DFT results

At the HSE06 hybrid DFT level, Hg2GeSe4 in I-4 shows a calculated band gap of 1.24 eV. When Hg2GeSe4 (I-4) is measured, the band gap is 1.17 eV (low-temperature tetragonal).
At the HSE06 hybrid DFT level, half-Heusler TiPtSn in F-43m shows a calculated band gap of 1.33 eV.
At the r2SCAN meta-GGA level, Fe5Co3 in Im-3m shows a calculated band gap of 0.00 eV.
According to GW (G0W0@r²SCAN), CaS in F-43m has a calculated band gap of 5.48 eV. Experimentally, CaS (phase not stated) has a band gap of 4.43 eV (2 K, indirect, X-Γ).
According to GW (G0W0@r²SCAN), indium sulfide in Cc has a calculated band gap of 2.53 eV. In the lab, In2S3 (I41/amd) shows a band gap of 2.12 eV (powder, optical characterisation).
According to r²SCAN+rVV10, Mo$_{3}$InTe$_{3}$ in P6$_{3}$/m has a calculated band gap of 0.00 eV. When it is measured, the band gap is 0 eV (a metal, no gap).
At the HSE06 hybrid DFT level, CdS$_{2}$O$_{3}$·2H$_{2}$O in P2$_{1}$/c shows a calculated band gap of 4.82 eV.
At the r²SCAN+rVV10 level, t-CPPD (Ca$_{2}$P$_{2}$O$_{7}$·2H$_{2}$O) shows a calculated band gap of 5.84 eV.
According to HSE06 hybrid DFT, ZrAl$_{2}$Y$_{2}$Ba$_{5}$O$_{13}$ in P6$_{3}$/mmc has a calculated band gap of 3.94 eV.
At the DD-r²SCANH with spin-orbit coupling level, β-tellurium monoiodide shows a calculated band gap of 1.04 eV. In experiments on it, the band gap is 0.78 eV (β, single crystal, thermal gap from conductivity, electrical conductivity vs temperature).
According to r2SCAN meta-GGA, Ba$_{2}$KIO$_{6}$ in Fm$\bar{3}$m has a calculated band gap of 3.86 eV.
According to HSE06 hybrid DFT, half-Heusler BiPtSc has a calculated band gap of 0.00 eV.
At the r²SCAN+rVV10 level, Sn$_{2}$AgAs$_{3}$ in Cc shows a calculated band gap of 0.00 eV.
At the HSE06 hybrid DFT level, hafnium oxide in P4$_{2}$/nmc shows a calculated band gap of 6.37 eV. Experimentally, HfO2 (phase not stated) has a band gap of 5.68 eV.
At the HSE06 hybrid DFT level, BiSbTe$_{3}$ in R3m shows a calculated band gap of 0.64 eV.
According to r2SCAN meta-GGA, SnPd$_{3}$Mn$_{2}$ in C2/m has a calculated band gap of 0.00 eV.